Simulation summary

r2SCAN+U+rVV10 predicts that In2CrF5 in P-1 has a volume of 15.2 Å³/atom.

r2SCAN+U gives LaNiTeO6 in No. 5 a volume of 13.2 Å³/atom.

r2SCAN predicts that CaZn in No. 63 has a volume of 26.1 Å³/atom.

r2SCAN predicts that Sr2LaSbO6 in No. 14 has a volume of 15.1 Å³/atom.

r2SCAN+rVV10 gives Bi2Sb2Te3 in No. 166 a volume of 33.4 Å³/atom.

Experimentally, PrBi2O4Br (P4/mmm) has a volume of 17.89 Å³/atom (diffraction). r2SCAN predicts that PrBi2O4Br in No. 123 has a volume of 18.4 Å³/atom.

r2SCAN gives Ag6RhF12 in No. 148 a volume of 14.6 Å³/atom.

r2SCAN predicts that Cu2InF6 in No. 58 has a volume of 13.7 Å³/atom.